First-principles data

Task: estimate the PET-OMat-S (machine-learned potential) result for BaSrZnAs₂ [Cmc2₁].
Answer: lowest optical phonon at the zone centre (negative if imaginary) 55.78 cm⁻¹, mean lattice thermal conductivity at 300 K 1.124 W/(m K) and mean lattice thermal conductivity at 300 K with a single isotope of each element 1.126 W/(m K)

Q: What does DFT (r2SCAN) give for Li2AgIrCl6 [P-3m1]?
A: The mean electron effective mass is 1.27 m_e.

Task: estimate the BEEF-vdW result for InGaAl2P3As [Cm].
Answer: calculated band gap 1.6 eV

Task: estimate the DFT (r2SCAN) result for LuZr₂N₃ [P3̄m1].
Answer: elastic constant C33 438.4 GPa, elastic constant C44 179.2 GPa, Poisson's ratio (Hill average) 0.219, longitudinal speed of sound in a polycrystal 7.138 km/s, transverse speed of sound in a polycrystal 4.281 km/s and elastic Debye temperature 609.5 K

Task: estimate the HISS result for ZrNiCuAl [P6̄m2].
Answer: density of states within about 0.2 eV of the Fermi level 0.487 states/eV per atom

Q: What does DFT (r2SCAN) give for SrPtCuZn [R3m] (+2.4% [11̄00] uniaxial strain)?
A: The density of states within about 0.2 eV of the Fermi level is 0.361 states/eV per atom, the mean Fermi velocity is 6.570 10⁵ m/s, the energy relative to the unstrained cell is 3.840 meV/atom and the uniaxial stress, positive in tension is 2.302 GPa.

Task: estimate the AM05 result for rock-salt TaC ((110) biaxial strain, ε = -1.5%).
Answer: volume 11 Å³/atom
Experiment gives unstrained TaC (Fm-3m) a volume of 11.04 Å³/atom (diffraction).

Task: estimate the DFT (PBEsol) result for ordered Hf₀.₅Ti₀.₅Al₃ [P4/mmm].
Answer: formation energy -0.4 eV/atom

Task: estimate the MACE-MPA-0 (machine-learned potential) result for Ba2GeS4 [Ama2].
Answer: formation energy -1.4 eV/atom

Task: estimate the DFT (r2SCAN) result for Ta₂Nb₂AsN₃ [Pmm2] ((001) biaxial strain, ε = +0.8%).
Answer: lowest optical phonon at the zone centre (negative if imaginary) 84.27 cm⁻¹

Task: estimate the vdW-DF-cx result for MnGa [Cmcm].
Answer: density of states within about 0.2 eV of the Fermi level 0.554 states/eV per atom, mean Fermi velocity 3.544 10⁵ m/s, spin polarisation near the Fermi level -9.16 % and largest spin moment on one atom 2.519 μB

Q: What does PET-OMAD-S (machine-learned potential) give for Sc6GaN7 [I4/mmm]?
A: The shear modulus (Hill average) is 155.9 GPa, the Young's modulus (Hill average) is 368.1 GPa, the elastic constant C11 is 401.4 GPa, the elastic constant C12 is 64.23 GPa, the elastic constant C13 is 103.4 GPa and the elastic constant C33 is 384.7 GPa.

Task: estimate the DFT (PBEsol) result for In₃Sn [I4/mmm].
Answer: Drude plasma energy (mean over directions) 9.658 eV, Drude plasma energy (in the basal plane) 9.425 eV, Drude plasma energy (along c) 10.11 eV, resistivity times mean free path, ρλ (mean over directions) 7.520 10⁻¹⁶ Ω m², resistivity times mean free path, ρλ (in the basal plane) 7.779 10⁻¹⁶ Ω m² and resistivity times mean free path, ρλ (along c) 7.050 10⁻¹⁶ Ω m²

Q: What does PET-MAD-S 1.6 (machine-learned potential) give for ordered Mg₀.₃₇₅Hg₀.₁₂₅Zn₀.₅Se [P3m1]?
A: The bulk modulus is 53 GPa.

Q: What does vdW-DF-cx give for SnGe8Pb3 [Pmm2]?
A: The calculated band gap is 0.0 eV.

Task: estimate the PET-OMat-S (machine-learned potential) result for WTiAl₁₀ [P312].
Answer: lowest optical phonon at the zone centre (negative if imaginary) 135.3 cm⁻¹